Calculations on Pt2Cu5Ni (I4/mmm) (+2% biaxial strain in the (100) plane, other dimensions held) with r2SCAN+SOC yield a strain energy per atom of 12.71 meV atom⁻¹ and a mean in-plane normal stress in the tension-positive convention of 7.947 GPa. With MACE-MPA-0 (machine-learned potential), we obtain for Y3Ag4InTe8 (C2/m) (remark: doubtful) a formation enthalpy of -0.7 eV/atom. Calculations on 1T-PdSe2 with HSE yield a DOS within ~0.2 eV of E_F of 0.289 states/eV per atom. With HSE, we obtain for FrMgI3 (P63/mmc, #194) a formation enthalpy of -1.5 eV/atom. With r²SCAN, we obtain for YCu4Zn2 (I4/mmm, #139) ((001) in-plane biaxial strain of +2.25%) a DOS within ~0.2 eV of E_F of 0.448 states/eV per atom and a mean in-plane normal stress in the tension-positive convention of 4.800 GPa. Experimentally, unstrained Bi (R-3m) has a volume of 35.38 Å³/atom (diffraction). With HSE12, we obtain for rhombohedral Bi (R-3m, #166) ((11-20) in-plane biaxial strain of +1.6%) an average volume per atom of 37 A^3/atom. With r²SCAN, we obtain for Ba4H4At3Cl (I4mm, #107) a direction-averaged optical dielectric constant of 4.153, a directionally averaged long-wavelength refractive index of 2.038 and an optical birefringence (extraordinary minus ordinary) of -0.009. Calculations on Ti2GaGe3 (Amm2, #38) ((001) in-plane biaxial strain of +2.4%) with HSE yield a strain energy per atom of 15.96 meV atom⁻¹ and a mean in-plane normal stress in the tension-positive convention of 6.510 GPa. In the lab, Cd2SnO4 (Pbam) shows a volume of 12.51 Å³/atom (diffraction). Calculations on Cd2SnO4 (C2/m, #12) with GGA-PBEsol yield an average volume per atom of 13 A^3/atom. With LMBJ, we obtain for CaAuO2 (C2/m, #12) a calculated minimum direct energy gap of 1.786 eV. With HSE, we obtain for Pt2SiGe2 (Cm) a DOS within ~0.2 eV of E_F of 0.255 states/eV per atom. With HSE, we obtain for Ag2Sc2SSe3 (C2) a mean nearest-neighbour (NN) distance of scandium for a coordination number of 4 of 2.540 Å. With GGA-PBEsol, we obtain for Cd2ZnSeTe2 (I-4m2, #119) a formation enthalpy of -0.4 eV/atom. With GGA-PBEsol, we obtain for Li2LaScTe4 (P2/m, #10) a hole eff. mass (directional harmonic avg.) of 0.451 m0, a G_VRH of 20.03 GPa, a VRH Young's modulus of 50.64 GPa, a Hill-averaged Poisson ratio of 0.264 and a longitudinal wave velocity of the polycrystalline aggregate of 3.430 km/s. When Ni3S2 (R32) is measured, the highest zone-centre phonon is 351 cm⁻¹ (Raman). Calculations on rhombohedral Ni3S2 with HISS (remark: without LO-TO splitting) yield a top zone-centre optical mode of 365 cm-1. With r²SCAN, we obtain for Ru3Ni (P-6m2, #187) an average volume per atom of 13 A^3/atom. With r²SCAN, we obtain for Sr3SnSe4 (Cmmm, #65) an incompressibility of 47 GPa. Calculations on Sn3ZnO4 (Amm2) (-2% biaxial strain in the (001) plane) with mBJ yield a calculated minimum direct energy gap of 2.734 eV. As measured, unstrained CdSe (P63mc) has a volume of 28.05 Å³/atom (diffraction). Calculations on wurtzite CdSe (uniaxially strained by -0.75% along [11-20]) with MS-B86bl yield an average volume per atom of 29 A^3/atom. Calculations on CsAuTeSe2 (C2/c, #15) with GGA-PBEsol yield an average volume per atom of 32 A^3/atom. With r²SCAN, we obtain for CrGa2Te4 (P-3m1, #164) (remark: doubtful: it includes the strain energy of another functional's geometry) a formation enthalpy of -0.4 eV/atom. With optPBE-vdW, we obtain for MgY3N (Pmmm, #47) an average volume per atom of 24 A^3/atom. Calculations on BaAl2S4 (I422, #97) with r²SCAN yield a lowest zone-center optical phonon frequency (negative if imaginary) of 45.96 cm-1, an orientation-averaged phonon thermal conductivity at 300 K of 4.791 W/m-K, a κ_L (⊥ c, 300 K) of 2.117 W/m-K, a lattice contribution to the c-axis thermal conductivity at 300 K of 10.14 W/m-K and a direction-averaged lattice contribution to the thermal conductivity at 300 K with every element isotopically pure of 4.830 W/m-K. With GGA-PBEsol, we obtain for AgCd2Ga (R3m) (on the lattice of AgZn2Ga) a lowest zone-center optical phonon frequency (negative if imaginary) of 78.48 cm-1. Experimentally, SrWO4 (I41/a) has a highest zone-centre phonon of 921 cm⁻¹ (room-temperature Raman scattering). With GGA-PBEsol, we obtain for SrWO4 (P2/c) (remark: without LO-TO splitting) a top zone-centre optical mode of 891 cm-1. With r²SCAN, we obtain for K4HClBr2 (P2/m, #10) ((001) in-plane biaxial strain of +0.75%) a lattice parameter a of 7.824 Å, a b-axis lattice constant of 4.518 Å, a cell length c of 7.748 Å, a volumetric mass density of 2.269 g/cc, an average distance from each atom to its closest neighbor of 3.120 Å and a minimum first-shell coordination distance d_min of Cl of 3.136 Å. Calculations on IrNiCu (I4mm, #107) (under 2.5 GPa) with DFT-LDA yield an average volume per atom of 12 A^3/atom. With r2SCAN+SOC, we obtain for V2CrS6 (P-31m, #162) a net spin moment of 0.4 Bohr magnetons per atom. Calculations on BaCu4As2 (Cmmm, #65) ((100) in-plane biaxial strain of +1.2%) with PET-OMAD-S (machine-learned potential) yield a strain energy per atom of 2.128 meV atom⁻¹ and a mean in-plane normal stress in the tension-positive convention of 1.543 GPa. Calculations on AgSb2Sn (P4mm, #99) with PET-OMat-S (machine-learned potential) yield an average volume per atom of 25 A^3/atom. With HSE, we obtain for Ta2FeCoPt4 (Cmmm, #65) an average volume per atom of 15 A^3/atom. Calculations on CsScCdBr6 (P312, #149) with r²SCAN yield a volumetric mass density of 3.623 g/cc, an average distance from each atom to its closest neighbor of 2.786 Å, a lattice parameter a of 7.047 Å, a cell length c of 8.203 Å and an avg. NN distance at the Br site (2 neighbors) of 2.724 Å.